{"formula": "RaNi₂Sb₂", "sg": "C2/m, no. 12", "xc": "PBEsol+DMFT at 600 K with a fixed double counting", "magnetic ions' share of the states at the poorer edge of the gap by DMFT, taken as 0 if there is no gap or a wide band sets it [%]": 0.0}
{"formula": "ordered W₀.₅Mo₀.₅O₃", "sg": "Pca2₁, no. 29", "xc": "r2SCAN+U", "net magnetic moment [μB per atom]": 0.00}
{"formula": "Cu3BS3", "sg": "C2221", "xc": "DFT-HSE06", "net magnetic moment [μB per atom]": 0.00}
{"formula": "Cs2NaSbF6", "sg": "Fm-3m", "xc": "DFT-r2SCAN", "density [g/cm³]": 4.66, "energy above competing phases [meV/atom]": 64, "cohesive energy [eV/atom]": 3.82}
{"formula": "Li₄Fe₃MoO₈", "sg": "R-3m, no. 166", "xc": "r2SCAN+U", "energy above competing phases [meV/atom]": 20}
{"formula": "Ag2InGaTe4", "sg": "I-4", "expt.": "AgGa0.5In0.5Te2 (alloy, I-42d): band gap 1.14 eV (film, optical absorption)", "xc": "DFT-HSE06", "computed least direct gap [eV]": 1.08}
{"formula": "MnW₂O₇", "sg": "R-3, no. 148", "xc": "r2SCAN+U", "largest atomic moment [μB]": 4.23, "magnetisation [T]": 0.00, "lead of parallel spins over the best other order [meV per magnetic atom]": -2}
{"formula": "Ir₄PtB₂", "sg": "R-3m, no. 166", "xc": "DFT-r2SCAN", "formation energy [eV per atom]": -0.15}
{"formula": "Rb₅NaC₃₆F₆", "sg": "Pm, no. 6", "case": "spin polarisation off", "xc": "r2SCAN+rVV10", "formation energy [eV per atom]": -0.70}
{"formula": "Li2Pd3O7", "sg": "C2/m", "xc": "DFT-r2SCAN", "formation energy [eV per atom]": -0.91}
{"formula": "Ag₂CoSe₂", "sg": "Ibam, no. 72", "xc": "DFT-r2SCAN", "density [g/cm³]": 7.25, "cohesive energy [eV/atom]": 3.25, "states at Fermi level [per eV per atom]": 0.023}
{"formula": "Hf₃Te₂S₄", "sg": "P-3m1, no. 164", "xc": "r2SCAN+rVV10", "formation energy [eV per atom]": -1.49}
{"formula": "Sr₂FeTaO₆", "sg": "I4/m, no. 87", "expt.": "Sr2FeTaO6 (P21/c): volume 12.57 Å³/atom (diffraction)", "xc": "DFT-PBE", "volume [Å³ per atom]": 12.8}
{"formula": "K₆BiH₂Br", "sg": "Fm-3m, no. 225", "xc": "r2SCAN+rVV10", "computed least direct gap [eV]": 1.58}
{"formula": "KMg₂Si₂", "sg": "I4/mmm, no. 139", "xc": "DFT-PBE", "formation energy [eV per atom]": -0.06}
{"formula": "SrB₂O₃F₂", "sg": "P31m, no. 157", "xc": "DFT-HSE06", "net magnetic moment [μB per atom]": 0.00}
{"formula": "BaLuCuSeS₂", "sg": "Cmcm, no. 63", "xc": "DFT-HSE06", "volume [Å³ per atom]": 23.9}
{"formula": "CsCdSb", "sg": "Cmcm, no. 63", "xc": "r2SCAN+rVV10", "volume [Å³ per atom]": 36.3}
{"formula": "ZrCo2Be", "sg": "R-3m", "case": "no spin", "xc": "DFT-PBE", "shear modulus [GPa]": 32, "Young's modulus [GPa]": 88}
{"formula": "scheelite-type RbTcO₄", "sg": "I4₁/a, no. 88", "xc": "DFT-PBE", "density [g/cm³]": 3.39, "energy above competing phases [meV/atom]": -264, "cohesive energy [eV/atom]": 5.13}
{"formula": "BaMo₃S₃", "sg": "P6₃/m, no. 176", "xc": "DFT-r2SCAN", "shear modulus [GPa]": 34, "Young's modulus [GPa]": 87}
{"formula": "Cs3Cl2", "sg": "R-3m", "xc": "r2SCAN+rVV10", "net magnetic moment [μB per atom]": 0.00}
{"formula": "CrSbO4", "sg": "I41md", "xc": "r2SCAN+rVV10", "volume [Å³ per atom]": 10.7}
{"formula": "LiFeSi₂O₆ pyroxene", "sg": "P2₁/c, no. 14", "case": "element: Li", "xc": "r2SCAN+U", "computed band gap with all the Li removed [eV]": 0.51}
{"formula": "NiMn2F6", "sg": "P2", "xc": "r2SCAN+U", "largest atomic moment [μB]": 4.28, "magnetisation [T]": 0.53, "lead of parallel spins over the best other order [meV per magnetic atom]": -27.3}
{"formula": "CuAlSnSe₄", "sg": "I-4, no. 82", "xc": "r2SCAN+rVV10", "net magnetic moment [μB per atom]": 0.00}
{"formula": "CsNa₂AuTe₂", "sg": "I4/mmm, no. 139", "xc": "DFT-HSE06", "computed band gap [eV]": 2.57}
{"formula": "Ba2MnSi2O7", "sg": "P-421m", "expt.": "ordered moment 4.1 μB (powder, for Mn, neutron diffraction at 0.53 TN)", "xc": "DFT-r2SCAN", "remark": "the magnetic order is undecided", "largest atomic moment [μB]": 4.02, "magnetisation [T]": 0.00, "lead of parallel spins over the best other order [meV per magnetic atom]": -3}
{"formula": "CaCu₃Ni₄O₁₂", "sg": "Im-3, no. 204", "xc": "DFT-r2SCAN", "net magnetic moment [μB per atom]": 0.15}
{"formula": "BeV₂F₆", "sg": "P2₁, no. 4", "xc": "r2SCAN+U", "formation energy [eV per atom]": -3.13}
{"formula": "PtO₂", "sg": "R-3m, no. 166", "case": "compare: structure", "xc": "LDA against the same structure", "energy in LDA above the lower structure in its try's report [meV per atom]": 84}
{"formula": "EuGaSi", "sg": "P-6m2, no. 187", "xc": "DFT-r2SCAN", "bulk modulus [GPa]": 65}